As measured, BN (P-6m2) has an optical gap of 6.1 eV (film, 1 layer, 10 K, deep-UV reflectance and photoluminescence). At the HSE06@PBE level, a two-dimensional (2D) nanosheet of BN in P$\bar{6}$m2, hexagonal (4-layer) shows a calculated band gap of 5.68 eV.
According to PBE+D3(BJ), a two-dimensional (2D) nanosheet of Sb$_{2}$S$_{3}$ in C2/m, monoclinic (2-layer) has an electron affinity of 4.79 eV.
At the r²SCAN+rVV10 level, the (100) surface of TlSe-type TlInS2 in I4/mcm (11.6 Å film) shows an electron affinity of 4.72 eV.
In experiments on BaZrO3 (Pm-3m), a = 4.193 Å (cubic perovskite). At the DFT (PBEsol) level, cubic BaZrO$_{3}$ shows a lattice constant a of 4.180 Å.
At the PET-MAD-S 1.6+D3(BJ) (machine-learned potential) level, In5AlAs6 in Cm shows a bulk modulus of 60 GPa.
At the PBE+D3 level, SnC in P63mc shows a calculated widest gap near the Fermi level of 0.674 eV and a calculated gap between filled and empty levels of 0.674 eV.
When MgTe (P63mc) is measured, the volume is 32.42 Å³/atom (diffraction). At the DFT (PBEsol) level, MgTe in Fm$\bar{3}$m, cubic shows a volume of 25.8 Å³ per atom.
According to DFT (r2SCAN), the Ge$_{\mathrm{Si}}$ defect (next to 4 Si) in ordered Sn$_{0.25}$Si$_{0.75}$ in P$\bar{3}$m1, trigonal (site fraction 1/24) has a substitution energy of -0.05 eV.
At the SevenNet-0 (machine-learned potential) level, the C$_{\mathrm{i}}^{0}$ defect in ScBC in P6$_{3}$/mmc, hexagonal (pure-element reservoirs, 24-atom supercell) shows a defect formation energy of 2.92 eV.
According to DFT (PBEsol), ordered InGa$_{0.5}$Al$_{0.5}$O$_{3}$ in R3, rhombohedral (remark: doubtful) has a hole mass (harmonic mean over directions) of 1.610 m_e.
According to DFT (PBEsol), CrTaO$_{4}$ in Cmmm, orthorhombic has a density of states within about 0.2 eV of the Fermi level of 0.126 states/eV per atom, a spin polarisation near the Fermi level of 97.82 % and a largest spin moment on one atom of 2.331 μB.
As measured, bulk SiO2 (P42/mnm) has an optical gap of 8.75 eV (single crystal, 290 K, optical absorption threshold). At the DFT (PBEsol) level, the (001) surface of alpha-cristobalite SiO2 in P41212 (5.3 Å film) shows a calculated smallest direct gap of 3.349 eV.
At the hybrid DFT (HSE06) level, the monoclinic NaOH(110) surface in P2$_{1}$/m, monoclinic (slab thickness = 9.4 Å) shows a calculated smallest direct gap of 4.294 eV.
At the hybrid DFT (HSE06) level, the ilmenite NaBiO$_{3}$(11$\bar{2}$0) surface in R$\bar{3}$, rhombohedral (slab thickness = 8.4 Å) shows an ionization potential of 8.12 eV.
According to HSE06@PBE, the Ga$_{2}$AlP$_{2}$As(11$\bar{2}$0) surface in P3m1, trigonal (slab thickness = 5.9 Å) has an electron affinity of 4.69 eV.
According to DFT (PBEsol), Mg2SiGeO6 in Cm has an energy of formation of -2.55 eV per atom.
According to r²SCAN+rVV10, Al$_{2}$InB$_{3}$Sb$_{3}$As$_{3}$ in Cm, monoclinic has a density of states within about 0.4 eV of the Fermi level of 0.083 states/eV per atom.
According to DFT (PBE), the H$_{\mathrm{i}}^{0}$ defect in WO$_{3}$ in Pm$\bar{3}$m, cubic (supercell of 32 atoms) has a net spin moment of the cell of 0.990 μB and a largest spin moment on one atom of 0.769 μB.
At the DFT (r2SCAN) level, AlGaBP$_{3}$ in Pm, monoclinic (remark: doubtful: it includes the strain energy of another functional's geometry) shows an energy of formation of -0.37 eV per atom.
At the DFT (PBEsol) level, the v$_{\mathrm{Sc}}^{0}$ defect (site 1 of 2) in YSc$_{2}$InN$_{4}$ in I$\bar{4}$m2, tetragonal (biaxial ε$_{∥}$ = -0.75% on (001), 40 atoms/cell) shows a mean outward shift of the defect site's first shell of neighbours of 0.210 Å and a largest shift of a host atom of 0.249 Å.
At the DFT (r2SCAN) level, the Ti$_{4}$CN$_{3}$(010) surface in C2/m, monoclinic (slab thickness = 7.5 Å) shows a work function of 3.25 eV.
At the DFT (PBEsol) level, a neutral Cu interstitial in GeSi9 in Cm (30-atom cell) shows a calculated gap between filled and empty levels of 0.000 eV.
According to PET-OMat-S (machine-learned potential), ZnSiN$_{2}$ in P3m1, trigonal has an elastic constant C44 of 74.75 GPa.
At the B3LYP level, In substituting for Mg in CdI2-type MgBr2 in P-3m1 (under -0.5% of biaxial strain in the (0001) plane, 11.1% In) (remark: doubtful) shows a net spin moment of the cell of 1 μB.